First-principles data

Formula	Space group	Case	Functional	Remark	Result	experimental value
NbRu2Al	#225	Sb_Ru, substituted fraction x = 1/16	SOGGA	doubtful: it includes the strain energy of another functional's geometry	substitutional energy 3.79 eV	-
SrPdInGa3	#63	-	PET-OMat-S (machine-learned potential)	doubtful: the cell and its end members may not have kept one structure	formation energy referenced to the Cmcm phases of SrPdIn4 and SrPdGa4 9.399 meV per atom	-
Mo2GaC MAX phase	-	Si_Ga, substituted fraction x = 1/8	r²SCAN	-	cell length a 3.070 angstrom; length of lattice vector c 12.92 angstrom; mean dopant–neighbour distance over the 12 closest atoms 2.859 angstrom; change in average atomic volume -0.416 %	-
Ca2CoC2N2	#15	-	GGA-PBEsol	doubtful: it relaxed to a cell whose proportions differ from the given one's by over 8%	electronic density of states near the Fermi level (within about 0.4 eV) 0.293 states/eV per atom	-
hexagonal GaTe	-	Ta_Te, substituted fraction x = 1/16	rVV10	-	substitutional energy 4.29 eV	-
Hf4AlP	#97	Ti_Hf, substituted fraction x = 1/16	WC	-	electronic density of states near the Fermi level (within about 0.4 eV) 0.524 states/eV per atom	-
Cd3SnTe4	I-42m	-	r²SCAN	-	cell length a 6.759 angstrom; length of lattice vector c 13.29 angstrom	-
V8Ru	I4/mmm	-	HSE06	-	calculated electronic band gap 0.00 eV	-
InNbO4	#88	-	GGA-PBEsol	-	E_form -2.29 eV per atom	-
Co7Al11Ge	P1	middle pair	PET-OMAD-S (machine-learned potential)	-	energy change ΔE on forming the pair from isolated defects 0.213 eV	-
Hf3TaPt4Si4	#6	-	r²SCAN	-	mass per unit volume 14.15 g/cm³; average nearest-neighbor distance ⟨dNN⟩ 2.530 angstrom; cell length a 6.520 angstrom; b 3.867 angstrom; length of lattice vector c 7.492 angstrom; interaxial angle β in the conventional cell 90.22 °	-
Ba2N	R-3m	(10-11) surface, 10.1 Å film	HSE06	-	calculated electronic band gap 0.00 eV	bulk Ba2N (R-3m): band gap = 0 eV (metallic, no gap)
1T-TiTe2	-	2D sheet, 3-layer	LDA	-	cleavage energy 0.35 J/m^2	-
InAl4PSb4	I-4	-	r2SCAN+D3(BJ)	-	average electron effective mass 0.30 m₀	-
ScIn2S4	Imma	Sn substituting for In (4-fold site), 1 in 8	r²SCAN	-	substitutional energy 0.51 eV	-
(010) SrSn5Te6 surface	#12	20.2 Å thick layer	r²SCAN	-	EA 4.36 eV	-
(001) Ca2SiO4 surface	#15	8.9 Å thick layer	HISS	-	calculated minimum direct band gap 6.294 eV	-
InGa6AsSb6	#8	neutral Vac_Sb (site 3 of 6), 42-atom simulation cell, with respect to the elemental phases	SCAN+rVV10	doubtful: it includes the strain energy of another functional's geometry	formation energy 1.54 eV	-
(10-10) LiOsF6 surface	#148	4.6 Å thick layer	r²SCAN	-	EA 6.76 eV	-
Mg2Cd3STe4	#8	Au_Mg, substituted fraction x = 1/6	PET-OMat-S (machine-learned potential)	-	substitutional energy 2.29 eV	-
(010) GeO2 surface	#33	14.3 Å thick layer	HSEsol	-	calculated minimum direct band gap 4.013 eV	bulk GeO2 (rutile, P42/mnm): band gap = 4.68 eV (10 K, optical absorption)
Sc10In3Sb3	#189	Hf_Sc (next to 3 In, 3 Sb and 2 Sc), substituted fraction x = 1/20	GGA-PBEsol	-	cell length a 8.343 angstrom; length of lattice vector c 5.975 angstrom; mean dopant–neighbour distance over the 8 closest atoms 2.970 angstrom; change in average atomic volume -0.250 %	-
Nb6RhAu	Pm-3	Hf substituting for Nb, 1 in 24	r2SCAN+SOC	-	electronic density of states near the Fermi level (within about 0.4 eV) 0.926 states/eV per atom	-
AuIn2	Fm-3m	Y substituting for Au, 1 in 8	HSE06	doubtful: it includes the strain energy of another functional's geometry	substitutional energy 1.43 eV	-
(100) K3H2F surface	#71	9.7 Å thick layer	r²SCAN	-	E_surf 0.38 J/m^2	-
Sc5TiIn6	#71	-	GGA-PBEsol	-	atomic volume 21.1 A^3/atom	-
Sr8S2Te5Se	#71	-	HSE06	-	average distance from Te to its 6 nearest neighbors 3.270 angstrom	-
NbMoN2	#194	-	GGA-PBEsol	-	atomic volume 10.2 A^3/atom	-
CdHgC4N4S4	#82	-	r²SCAN	-	cell length a 11.62 angstrom; length of lattice vector c 4.240 angstrom	a = 11.46, c = 4.21 Å
chalcopyrite CdGeP2	I-42d	V substituting for Cd, 10% V	HSE06	-	calculated gap between the highest occupied and lowest unoccupied levels 1.131 eV; net spin magnetic moment per cell 3 μ_B; maximum local spin moment 2.437 μ_B	-
MgLaCuZn	#216	Ag_Mg, substituted fraction x = 1/8	GGA-PBEsol	-	substitutional energy 0.40 eV	-
Pt4NiCuAl9	#1	-	r2SCAN+SOC	-	electronic density of states near the Fermi level (within about 0.4 eV) 0.445 states/eV per atom	-